* Pt4GeSi3 (Pm): PBEsol electronic DOS in a window of about ±0.4 eV centered on the Fermi energy 0.248 states/eV per atom
* tetragonal Mo1 Ta1 (P4/mmm, tetragonal), 3 + 3 superlattice: PBEsol ρ 14.02 g/cc, average nearest-neighbor distance 2.757 Å, lattice parameter a 3.187 Å, unit-cell edge length c 9.686 Å, mean separation ⟨d⟩ between molybdenum and its 8 closest neighbors 2.741 Å, mean separation ⟨d⟩ between tantalum and its 8 closest neighbors 2.805 Å
* cadmium iodide (CdI2), two-dimensional crystal, two layers, parallel, I over Cd: PBEsol computed bandgap energy 2.15 eV
* orthorhombic ordered Hf0.5Zr0.5VSiGe (Pmm2, orthorhombic), 1 + 1 superlattice: PBEsol mean separation ⟨d⟩ between hafnium and its 10 closest neighbors 2.792 Å
* SnGeS2Se2 (P3m1), 2 + 2 superlattice: PET-MAD-S 1.6+D3(BJ) (machine-learned potential) Hill shear modulus 18.84 GPa, Young's modulus (Voigt–Reuss–Hill average) 48.57 GPa, stiffness matrix element C11 115.8 GPa, stiffness matrix element C12 50.63 GPa, stiffness matrix element C13 13.79 GPa, stiffness matrix element C33 34.43 GPa
* monoclinic ordered ZrTa0.5Nb0.5N2 (Cm, monoclinic), 1 + 1 superlattice: r2SCAN mean separation ⟨d⟩ between tantalum and its 6 closest neighbors 2.215 Å, mean separation ⟨d⟩ between niobium and its 6 closest neighbors 2.234 Å
* tetragonal Au1 Pt1 (P4/mmm, tetragonal), 1 + 1 superlattice: r2SCAN (remark: doubtful) electronic DOS in a window of about ±0.4 eV centered on the Fermi energy 0.743 states/eV per atom
* TiWO4 (Cmmm), 1 + 1 superlattice: PBE mean separation ⟨d⟩ between tungsten and its 6 closest neighbors 2.014 Å
* monoclinic ordered In0.5Al0.25Ga0.25Sb0.5As0.5 (Pm, monoclinic), 1 + 1 superlattice: r2SCAN (remark: doubtful: it includes the strain energy of another functional's geometry) formation energy per atom -0.34 eV/atom
* rutile tin dioxide: PET-OMat-S (machine-learned potential) cell volume per atom 12.6 Å3/atom; vs observed: volume 11.97 Å³/atom (diffraction)
* Li2BaSi (Pmmn): PBE electronic DOS in a window of about ±0.4 eV centered on the Fermi energy 0.201 states/eV per atom
* Sb1 Sc1 Se1 Te2, two-dimensional crystal, two layers, turned 180°, Se over a deeper Te: r2SCAN+rVV10 (remark: doubtful) IP 5.99 eV
* tetragonal ordered Ba0.5Sr0.5ZrO3 (P4/mmm, tetragonal): MACE-MPA-0+D3(BJ) (machine-learned potential) cell volume per atom 14.9 Å3/atom
* BiSb (P2/m), 3 + 3 superlattice: PBE ρ 7.984 g/cc, average nearest-neighbor distance 2.996 Å, lattice parameter a 7.782 Å, b 4.479 Å, unit-cell edge length c 11.84 Å, conventional unit-cell parameter β 90.23 degrees; vs observed: BiSb (R-3m): density 8.392 g/cm³ (284.15 K, specific gravity of Bi-Sb alloy)
* hexagonal Mo1 N2 Ti1 (P-6m2, hexagonal): revTPSS electronic DOS in a window of about ±0.4 eV centered on the Fermi energy 0.312 states/eV per atom
* hexagonal ordered CdTe0.5Se0.5 (P63mc, hexagonal): PBEsol cell volume per atom 31.2 Å3/atom